Al₂GaIn₂N₅ in C2 was studied in DFT (LDA), where its calculated direct gap Eg,dir equals 1.535 eV.

Al₂As₂InN in I-4m2 was studied in DFT-PBE, where its formation energy per atom equals -0.33 eV/atom.

δ-NW (uniaxially strained by -1% along [1-100]) was studied in DFT-PBEsol, where its lowest ω_opt(Γ) (< 0 if imaginary) equals 478.1 cm^-1.

Within DFT (LDA), NbSe₄W in P-6m2 ((0001)-plane biaxial strain: +2.4%) is found to have a calculated band gap Eg of 0.00 eV.

Within optB88-vdW, AlCNbTi in P-6m2 ((0001)-plane biaxial strain: -1%) is found to have a cell volume per atom of 14.1 Å3/atom.

C₅Hf₄W in R-3m (uniaxially strained by +1.6% along [0001]) was studied in DFT-PBEsol, where its DOS within ~0.2 eV of EF equals 0.195 states/eV per atom, its strain energy equals 4.122 meV atom⁻¹ and its tension-positive uniaxial stress equals 7.206 GPa.

Within PBE+D3(BJ), As₂CaHg₂ in I4/mmm is found to have a formation energy per atom of -0.28 eV/atom.

A sheet of BiSbSeTe2 was studied in DFT-r2SCAN, where its E_vac − E_CBM equals 4.46 eV.

B2 LiMg in Pm-3m was studied in optB88-vdW, where its cell volume per atom equals 20.2 Å3/atom.

Within DFT (LDA), Ba₂O₆TiZr in P4mm (in the Pb₂ZrTiO₆ lattice) is found to have a mean nearest-neighbor separation of 2.122 Å and an average Ba-site bond length (4 nearest neighbors) of 2.767 Å.

Within PBE+D3(BJ), ReS₈W₃ in Pmm2 (uniaxially strained by -1.2% along [001]) is found to have a calculated band gap Eg of 0.00 eV.

Within PET-OMAD-S (machine-learned potential), BaSi₄Sr in I-4m2 ((001) biaxial strain, ε∥ = +1.5%, ε⊥ = 0) is found to have a strain energy of 3.366 meV atom⁻¹ and an avg. in-plane stress (+ = tension) of 1.467 GPa.

Ga3P2As in Cc (-3% biaxial strain in the (001) plane) was studied in DFT (LDA), where its harmonic mean of the directional hole effective masses equals 0.175 m_e.

B2 CoFe in Pm-3m was studied in RPBE, where its cell volume per atom equals 11.8 Å3/atom. When CoFe (Pm-3m) is measured, the volume is 11.66 Å³/atom (diffraction).

Within DFT (LDA), Ca in P6₃/mmc is found to have a DOS within ~0.2 eV of EF of 1.288 states/eV per atom and an average electron speed at the Fermi level of 2.588 10⁵ m/s.

Within PBE+D4, AlGa₂In₃P₆ in P31m ((0001)-plane biaxial strain: -1%) is found to have a harmonic mean of the directional hole effective masses of 0.253 m_e.